Computed values

PET-OMAD-S (machine-learned potential) run on tetragonal TaRu2Al intermetallic (P4/mmm) finished: volume per atom = 14.3 A^3/atom
PET-OMAD-S (machine-learned potential) run on TaPbSe2 (P-6m2) finished: volume per atom = 23.7 A^3/atom; vs observed: volume 23.96 Å³/atom (diffraction)
PBE run on monoclinic Pt3Au2Cu intermetallic (C2/m), (100)-oriented surface, 12.9 Å film (remark: doubtful) finished: N(E) within ~0.2 eV of EF = 0.639 states/eV per atom
r2SCAN run on Laves phase Bi2K, Sb_Bi center, 1 in 16 (remark: doubtful: the k-mesh, or the interpolation on it, may be too coarse) finished: cell parameter a = 9.473 Å
PW91 run on rock-salt lead sulfide, (001)-oriented surface, 11.8 Å film (remark: doubtful: it includes the strain energy of another functional's geometry) finished: specific surface energy = 0.14 J m-2
PBE run on hexagonal Co3Cu intermetallic (P-6m2) finished: cell parameter a = 2.500 Å, unit cell dimension c = 8.232 Å
PBEsol run on MnP-type platinum silicide, (100)-oriented surface, 11.2 Å film finished: work function φ = 5.06 eV; vs observed: PtSi (Pnma): work function 4.97 eV
PBEsol run on SrPbTi2O6 (Fm-3m) (remark: doubtful) finished: electron band mass = 0.59 mₑ
PBEsol run on trigonal Ge3Si (P3m1), (11-20)-oriented surface, 7.9 Å film, hydrogen-capped finished: slab thickness between the outermost non-H nuclei = 5.944 Å, smallest separation between two non-hydrogen atoms = 2.392 Å
r2SCAN+D3(BJ) run on rhombohedral Hf3SSe5 (R3) finished: calculated lowest direct band-gap energy E_dir = 1.578 eV
PBE run on rhombohedral Mg4ZnO5 (magnesium zinc oxide) (R-3m) finished: cell parameter a = 3.021 Å, unit cell dimension c = 36.93 Å
r2SCAN run on rhombohedral Hg4ZnTe5 (mercury zinc telluride) (R3m) finished: volume per atom = 34.1 A^3/atom
PBEsol run on orthorhombic KCuS2 (potassium copper sulfide) (Cmcm), (100)-oriented surface, 10.8 Å film finished: specific surface energy = 0.20 J m-2
RPBE run on TiRe intermetallic, (010) surface slab, about 9 Å thick ({110} on the underlying cubic axes), with Hf for the outermost Ti finished: N(E) within ~0.2 eV of EF = 1.086 states/eV per atom
PBE run on rhombohedral LuGaO3 (lutetium gallium oxide) (R3c), (11-20)-oriented surface, 10.8 Å film finished: E_vac − E_CBM = 3.94 eV
r2SCAN run on hexagonal LiAg3 intermetallic (P63/mmc), neutral v_Li center, under +3% of biaxial strain in the (0001) plane, 24-atom cell (remark: doubtful) finished: N(E) within ~0.4 eV of EF = 0.261 states/eV per atom
PBE run on orthorhombic Au2Na2SeTe (Amm2), (010)-oriented surface, 9.3 Å film finished: IP = 5.18 eV
PBEsol run on tetragonal Co2ZrSi2 (cobalt zirconium silicide) (I4/mmm), (100)-oriented surface, 5.6 Å film finished: N(E) within ~0.2 eV of EF = 1.038 states/eV per atom
LDA run on ZrNCl (R-3m), sheet, 2 layers finished: E_vac − E_CBM = 5.04 eV
PBE run on rhombohedral Ta3CoW2Mo3 intermetallic (R3) finished: E_f = 0.01 eV per atom
PBEsol run on rhombohedral ZrNb3C4 (zirconium niobium carbide) (R-3m), neutral C_i center, 32-atom cell finished: N(E) within ~0.4 eV of EF = 0.316 states/eV per atom
PBE run on orthorhombic GeO4Si (C2221) (remark: doubtful: it includes the strain energy of another functional's geometry) finished: E_f = -2.18 eV per atom
r2SCAN+D3(BJ) run on monoclinic Bi2Sb2SeTe5 (Pm), 2D sheet, 2 layers (remark: doubtful) finished: IP = 4.88 eV
HSE06@PBE run on α-quartz silica, (0001)-oriented surface, 5.5 Å film finished: calculated electronic band gap = 5.40 eV; vs observed: bulk SiO2 (quartz, P3121): band gap 9.0 eV (approximate)